First-principles data

| Formula | Symmetry | Functional | Result | lab value |
|---|---|---|---|---|
| triclinic BeNaBO3 | P-1 | DFT (r2SCAN) | mean atoms-in-molecules (AIM) basin volume for Na 8.1 Å^3; mean atoms-in-molecules (AIM) basin volume for Be 1.4 Å^3; mean atoms-in-molecules (AIM) basin volume for B 1.6 Å^3; mean atoms-in-molecules (AIM) basin volume for O 15.8 Å^3 | - |
| monoclinic InZn2RbCl6 | C2/c | r²SCAN+rVV10 | nearest-neighbour Zn–Cl distance 2.24 angstrom; nearest-neighbour In–Cl distance 2.89 angstrom; nearest-neighbour Rb–Cl distance 3.25 angstrom | - |
| cubic ordered NiGa0.5Al0.5 | Fm-3m | DFT (r2SCAN) | 11 component of the elastic stiffness tensor in Voigt notation 214 GPa; 12 component of the elastic stiffness tensor in Voigt notation 161 GPa; 44 component of the elastic stiffness tensor in Voigt notation 121 GPa | - |
| CH3N5OZn | Pbcm | r²SCAN+rVV10 | O-site Vzz -12.4 ×10²¹ V/m²; electric field gradient asymmetry η at the oxygen nucleus 0.92; magnitude of CQ(O) 7.69 MHz; highest ν_NQR(O) 2.06 MHz | - |
| Cs2SnO2 | P212121 | r²SCAN+rVV10 | average QTAIM charge of Cs 0.79 e; average QTAIM charge of Sn 1.17 e; average QTAIM charge of O -1.37 e | - |
| La2CoPt3Si4 | P-4m2 | DFT (r2SCAN) | nearest-neighbour Co–Si distance 2.45 angstrom; nearest-neighbour Pt–Si distance 2.45 angstrom; nearest-neighbour La–Pt distance 3.25 angstrom | - |
| Chevrel-phase Mo6NaSe8 | - | DFT (r2SCAN) | intensity reflection coefficient at 450 nm 37 %; intensity reflection coefficient at 550 nm 41 %; intensity reflection coefficient at 633 nm 36 %; intensity reflection coefficient at 650 nm 36 % | - |
| Y6Sb3As2Se | C2/m | r²SCAN+rVV10 | E_form -1.67 eV atom⁻¹ | - |
| Sr2PtGaN | P21/m | DFT (r2SCAN) | free-carrier plasma energy without interband screening 2.93 eV; lowest principal unscreened plasma frequency 1.79 eV; lowest plasmon energy ħω_pl 10.80 eV; solar energy absorption of an opaque layer 55 %; visible light transmittance of a 10 nm film 66 %; width of the energy range where the principal components of Re ε differ in sign 0.54 eV | - |
| hexagonal PtRh2Mg3Y3 | P-62m | DFT (r2SCAN) | 11 component of the elastic stiffness tensor in Voigt notation 121 GPa; 12 component of the elastic stiffness tensor in Voigt notation 62.2 GPa; 13 component of the elastic stiffness tensor in Voigt notation 75.8 GPa; 33 component of the elastic stiffness tensor in Voigt notation 113 GPa; 44 component of the elastic stiffness tensor in Voigt notation 41.3 GPa | - |
| triclinic C12H19N5O2 | P-1 | r²SCAN+rVV10 | ratio of bulk to shear moduli (K/G) 2.06; vl 4.26 km/s; shear wave velocity 2.31 km/s; average sound velocity 2.58 km/s; Debye temperature 388 K; theoretical minimum κL 1.3 W m⁻¹ K⁻¹ | - |
| orthorhombic In2La5Ge | Pbam | DFT (r2SCAN) | mean atoms-in-molecules (AIM) basin volume for La 27.8 Å^3; mean atoms-in-molecules (AIM) basin volume for In 40.4 Å^3; mean atoms-in-molecules (AIM) basin volume for Ge 34.9 Å^3 | - |
| tetragonal Ga3AuRh4 | P4/mmm | DFT (r2SCAN) | E_form -0.50 eV atom⁻¹ | - |
| In3Sn | Immm | DFT (r2SCAN) | free-carrier plasma energy without interband screening 9.33 eV; lowest principal unscreened plasma frequency 8.05 eV; lowest plasmon energy ħω_pl 11.51 eV; plasmonic figure of merit −ε′/ε″ at 633 nm 2.1; solar energy absorption of an opaque layer 10 %; visible light transmittance of a 10 nm film 14 % | - |
| SrBi3O4I3 | I4mm | hybrid DFT (HSE06) | calculated smallest direct band-gap energy Eg,dir 0.86 eV; calculated band-gap energy (incl. SOC) 0.37 eV; calculated minimum direct band gap with spin-orbit coupling 0.37 eV | - |
| MnPd5P | P4/mmm | DFT (r2SCAN) | magnetization 0.52 T; spin polarization P at the Fermi energy 36 % | saturation moment per atom 0.5714 μB (anti-CeCoIn5-type tetragonal, powder, 2 K, isothermal magnetization) |
| BaMg6Zn6 | Immm | DFT (r2SCAN) | Ba 5p electron count per atom (filled states) 6.0; centroid of the occupied Ba 5p PDOS (EF = 0) -13.48 eV; Zn 3d electron count per atom (filled states) 10; centroid of the occupied Zn 3d PDOS (EF = 0) -7.48 eV | - |
| orthorhombic AuRhTi | Cmcm | DFT (r2SCAN) | interband imaginary permittivity ε″ at 0.5 eV 59; interband imaginary permittivity ε″ at 0.75 eV 42; interband imaginary permittivity ε″ at 1 eV 28; interband imaginary permittivity ε″ at 1.25 eV 22; interband imaginary permittivity ε″ at 1.5 eV 23; interband imaginary permittivity ε″ at 2 eV 30 | - |
| tetragonal CuMg8 | I4/mmm | DFT (r2SCAN) | abs. cross section per particle volume (small sphere in water, 400–700 nm) 5.5 μm²/μm³; abs. cross section per particle volume (small sphere in water, 700–1350 nm) 1.4 μm²/μm³ | - |
| tetragonal AgCu3Sr2As4 | P-4m2 | DFT (r2SCAN) | E_form -0.58 eV atom⁻¹ | - |
| monoclinic Ga2MnMg6 | Cm | DFT (r2SCAN) | magnetic moment per atom 0.00 μB per atom | - |
| monoclinic MgSrBaSi2O7 | P2_1 | DFT (r2SCAN) | DOS effective mass md* of the conduction band 0.47 m_e; effective density of states in the conduction band at 300 K 8e+18 per cm³; gap to the next-higher conduction band 1.05 eV; effective mass of a hole (m*h) 6.3 m_e; density of states effective mass of holes 9.9 m_e; effective DOS Nv (T = 300 K) 7.8e+20 per cm³ | - |
| ScZrCoZn | F-43m | DFT (r2SCAN) | interband imaginary permittivity ε″ at 3 eV 14; interband imaginary permittivity ε″ at 5 eV 7.2 | - |
| Zn5Ga7 | C2/m | DFT (r2SCAN) | zinc 3d density of states at the Fermi energy per eV per zinc atom 0.012; gallium 4s density of states at the Fermi energy per eV per gallium atom 0.090; gallium 4p density of states at the Fermi energy per eV per gallium atom 0.32 | - |